LaGa<sub>4</sub> [I4/mmm] by DFT (r2SCAN) -> K<sub>0</sub> 73 GPa
La<sub>4</sub>AuZn [Pnma] by DFT (r2SCAN) -> La 5d PDOS at E<sub>F</sub> (states/eV/La atom) 1.07, La 4f PDOS at E<sub>F</sub> (states/eV/La atom) 0.12, Au 5d PDOS at E<sub>F</sub> (states/eV/Au atom) 0.076, Zn 3d PDOS at E<sub>F</sub> (states/eV/Zn atom) 0.016
Na<sub>2</sub>Ni(CN)<sub>4</sub>·3H<sub>2</sub>O [P-1] by r2SCAN+rVV10 -> average net Bader charge per Na atom 0.89 e, average net Bader charge per Ni atom 0.77 e, average net Bader charge per C atom 0.86 e, average net Bader charge per O atom -1.24 e, average net Bader charge per N atom -1.48 e, average net Bader charge per H atom 0.61 e
Zn6GaAl5 [Cmmm] by DFT (r2SCAN) -> 400–700 nm absorption cross section per volume of a sphere in water in the small-particle limit 4.7 μm²/μm³, 700–1350 nm absorption cross section per volume of a sphere in water in the small-particle limit 0.95 μm²/μm³
Ba<sub>5</sub>SrMg<sub>4</sub> [P4/mmm] by DFT (r2SCAN) -> number of electrons in occupied 5p states per Ba atom 6.0, centroid of the occupied Ba 5p PDOS (E<sub>F</sub> = 0) -14.33 eV
Pb<sub>2</sub>MgSnS<sub>5</sub> [Cmc2<sub>1</sub>] by r2SCAN+rVV10 -> principal EFG component V<sub>zz</sub> at the Mg site -0.37 ×10²¹ V/m², magnesium electric field gradient (EFG) asymmetry parameter 0.91, Mg quadrupolar coupling magnitude 1.77 MHz, maximum magnesium nuclear quadrupole resonance (NQR) frequency 0.475 MHz, principal EFG component V<sub>zz</sub> at the Sn site -10.1 ×10²¹ V/m², tin electric field gradient (EFG) asymmetry parameter 0.25
Rb<sub>2</sub>CmF<sub>6</sub> [P-62m] by DFT (r2SCAN) -> average net Bader charge per Rb atom 0.91 e, mean net Bader charge per curium atom 2.67 e, average net Bader charge per F atom -0.75 e
Rb2Nb(IO3)6 [R-3] by DFT (r2SCAN) -> formation energy from the elements -0.83 eV/atom
RbBi<sub>2</sub>(SeO<sub>3</sub>)F<sub>5</sub> [P2<sub>1</sub>/c] by DFT (r2SCAN) -> V/N 15.7 Å3/atom [experiment: RbBi2(SeO3)F5 (P-1): volume 15.81 Å³/atom (293 K, diffraction)]
AlPSe3 [C2/m] by r2SCAN+rVV10 shifted to the HSE06 gap -> long-wavelength refractive index 2.55, high-frequency dielectric constant ε<sub>∞</sub> 6.52, RI at 589 nm 2.75, long-wavelength Δn 0.377, 589 nm birefringence 0.510, energy at which direct absorption first reaches 1 per micrometre 1.66 eV
MgBr<sub>2</sub>·2H<sub>2</sub>O [C2/m] by r2SCAN+rVV10 -> n-type DOS effective mass 0.35 m_e, effective DOS N<sub>c</sub> (T = 300 K) 5.2e+18 per cm³, energy difference between the first and second conduction bands 1.64 eV, hole mass 1.5 m_e, hole DOS effective mass 4.0 m_e, VB effective density of states at 300 K 2e+20 per cm³
Sr<sub>2</sub>SnS<sub>5</sub> [P2<sub>1</sub>2<sub>1</sub>2] by DFT (r2SCAN) -> m<sub>e</sub>* 0.46 m_e
HfZr<sub>2</sub>Ni<sub>2</sub>Rh<sub>2</sub>As<sub>4</sub> [Pm] by DFT (r2SCAN) -> density of electronic states at ε<sub>F</sub> 0.68 per eV per atom
La2Pd8Sb [Amm2] by DFT (r2SCAN) -> ε<sub>2</sub>^inter(3 eV) 12, ε<sub>2</sub>^inter(5 eV) 6.4
Ba3Pt4Zn7 [C2/m] by DFT (r2SCAN) -> Fermi-level density of states g(E<sub>F</sub>) in the presence of SOC 0.41 per eV per atom
SrAl<sub>5</sub> [P6/mmm] by DFT (r2SCAN) -> average Bader volume per Sr atom 19.5 Å3, average Bader volume per Al atom 20.9 Å3
elpasolite Cs<sub>2</sub>NaTbF<sub>6</sub> by DFT (r2SCAN) (remark: 4f levels left out) -> hull distance 0.0 meV/atom, ρ<sub>calc</sub> 5.04 g/cc
BaLaAuTe<sub>3</sub> [P2<sub>1</sub>/m] by r2SCAN+rVV10 -> energy separation ΔE to the next valence band 0.28 eV
LaCo<sub>3</sub>P<sub>2</sub> [Pmmn] by DFT (r2SCAN) -> saturation magnetic polarisation J<sub>s</sub> 0.19 T, DOS spin polarization at E<sub>F</sub> 21 %
MgSnP<sub>2</sub>O<sub>7</sub> [P-1] by DFT (r2SCAN) -> principal EFG component V<sub>zz</sub> at the Mg site 1.19 ×10²¹ V/m², magnesium electric field gradient (EFG) asymmetry parameter 0.34, Mg quadrupolar coupling magnitude 5.73 MHz, maximum magnesium nuclear quadrupole resonance (NQR) frequency 1.68 MHz, principal EFG component V<sub>zz</sub> at the Sn site -21.9 ×10²¹ V/m², tin electric field gradient (EFG) asymmetry parameter 0.85
NbRh<sub>5</sub> [Cmmm] by DFT (r2SCAN) -> average net Bader charge per Nb atom 1.52 e, average net Bader charge per Rh atom -0.30 e
EuCuBi [P6<sub>3</sub>/mmc] by r2SCAN+rVV10 -> saturation magnetic polarisation J<sub>s</sub> 1.06 T, DOS spin polarization at E<sub>F</sub> 95 % [experiment: saturation moment per atom 2.383 μB (hexagonal ZrBeSi-type, single crystal, in a saturating field, in the basal plane, 2 K, isothermal magnetisation up to 16 T)]
Ir<sub>3</sub>Pt [P4/mmm] by DFT (r2SCAN) -> number of electrons in occupied 5d states per Ir atom 7.8, centroid of the occupied Ir 5d PDOS (E<sub>F</sub> = 0) -3.87 eV, number of electrons in occupied 5d states per Pt atom 8.9, centroid of the occupied Pt 5d PDOS (E<sub>F</sub> = 0) -4.06 eV
Sr<sub>2</sub>(Cl<sub>2</sub>)(SeO<sub>4</sub>)<sub>2</sub> [C2/m] by DFT (r2SCAN) -> m<sub>h</sub>* (∥ b) 1.7 m_e, hole effective mass m<sub>h</sub>* at 3° from [100] 6.8 m_e, effective hole mass along a direction tilted 3° from the normal to the a–b plane 24 m_e
HoCoC [P4<sub>2</sub>/mmc] by DFT (r2SCAN) (remark: 4f moments left out) -> d ln μ/d ln V of the magnetic moment μ 1.28, inverse volume compressibility 139 GPa
Tb10Mn13C18 [I-43m] by DFT (r2SCAN) -> V/N 12.9 Å3/atom
Ta<sub>4</sub>Nb<sub>4</sub>Pd [I4/mmm] by DFT (r2SCAN) -> Nb quadrupolar coupling magnitude 41.5 MHz, maximum niobium nuclear quadrupole resonance (NQR) frequency 6.92 MHz, principal EFG component V<sub>zz</sub> at the Pd site 8.81 ×10²¹ V/m², palladium electric field gradient (EFG) asymmetry parameter 0.00, Pd quadrupolar coupling magnitude 141 MHz, maximum palladium nuclear quadrupole resonance (NQR) frequency 42.2 MHz
VN<sub>3</sub>S<sub>2</sub>Cl<sub>2</sub> [P-1] by r2SCAN+rVV10 -> V/N 18.8 Å3/atom
NiPtO<sub>3</sub> [R-3] by r2SCAN+U -> elastic constant C<sub>11</sub> 337 GPa, elastic constant C<sub>12</sub> 163 GPa, elastic constant C<sub>13</sub> 152 GPa, elastic constant C<sub>33</sub> 247 GPa, elastic constant C<sub>44</sub> 86.8 GPa, elastic constant C<sub>14</sub> -0.1 GPa
C<sub>6</sub>H<sub>12</sub>CuN<sub>2</sub>O<sub>4</sub> [P2<sub>1</sub>/c] by r2SCAN+rVV10 -> calculated minimum direct band gap 1.83 eV
Ta3Nb4Sn [P4/mmm] by DFT (r2SCAN) -> Re(ε) at 633 nm -4.1, dielectric loss factor ε″ at 633 nm wavelength 20
HfNi2Si3 [I4/mmm] by DFT (r2SCAN) -> bare conduction-electron plasma energy E<sub>p</sub> 3.78 eV, unscreened plasma energy (minimum over polarisation directions) 2.39 eV, lowest-energy plasmon 19.95 eV, opaque-surface solar absorptance α<sub>sol</sub> 47 %, visible light transmittance of a 10 nm film 21 %, spectral width of the indefinite-permittivity range 0.00 eV